Formula; Space group; Case; experiment; Functional; Theoretical band gap [eV]
AlZnPS; R3m, no. 160; (101̄0) plane strained biaxially by +2%; -; PBE0-1/3; 4.04
Zn₂Pt₄HfMg; P4/mmm, no. 123; with the lattice vectors of MgHfRh₄Zn₂; -; r2SCAN+SOC; 0.00
chalcopyrite MgSiP₂; I4̄2d, no. 122; -; band gap 2.34 eV (chalcopyrite, UV-vis-NIR transmittance); DFT-HSE06; 2.01
Al₂GaBAs₄; Pmm2, no. 25; with the lattice vectors of GaAl₂BP₄; -; DFT-HSE06; 1.26
RbKPdBr4; Pmmm; +2.25% shear strain between [001] and [100]; -; DFT-HSE06; 2.64
In₅P₄Sb; Cm, no. 8; -; -; HSEsol; 0.81
Y2CrN; R-3m; -; -; HSE12s; 0.00
Mg4Rh3Ir; R-3m; -; -; DFT-PBEsol; 0.00
AlB₃P₂Bi₂; Cmm2, no. 35; -; -; DFT-r2SCAN; 0.00
BaCu4P2; R-3m; -; -; DFT-r2SCAN; 0.00
TiSn₂Se₆; C2/m, no. 12; -; -; DFT-HSE06; 0.00
Rb₂AsBr₅; I4mm, no. 107; -; -; M06-SX; 3.65
Al₂GaScN₄; P3m1, no. 156; -1.5% [0001] uniaxial strain; -; r2SCAN0; 5.18
Ca₂STe; P4/mmm, no. 123; -; -; SG4; 1.55
PtTiCaSrO₆; I4̄, no. 82; -; -; evGW0@r2SCAN; 3.00
Ga₃InAs₄; R3m, no. 160; -; In0.25Ga0.75As (alloy, F-43m): band gap 1.18 eV (film, strained on GaAs, optical measurement); CAM-B3LYP; 2.98
Ru₇Mo; Fmm2, no. 42; -; -; DFT-PBEsol; 0.00
Al₃In₂P₂Sb₃; R3m, no. 160; -; -; CAM-B3LYP; 2.91
Ta2Ni2Sn; Cmmm; on the lattice of Zr2Ni2Sn; -; DFT-r2SCAN; 0.00
Y₈Si₅C; I4̄, no. 82; (001) plane strained biaxially by -1.2%; -; r2SCAN+SOC; 0.00
C₂BiO₃; C2/m, no. 12; -; -; TPSSh; 3.27
SnCoMn₂; F4̄3m, no. 216; (111) plane strained biaxially by +2%; -; DFT-HSE06; 0.00
Sn₃Ni₂Cu₄Sb₃; R32, no. 155; (112̄0) plane strained biaxially by +2%; -; DFT-PBEsol; 0.00
Bi₂S₃; R3̄c, no. 167; -; Bi2S3 (orthorhombic, Pnma): band gap 1.26 eV (indirect); DFT-HSE06; 1.72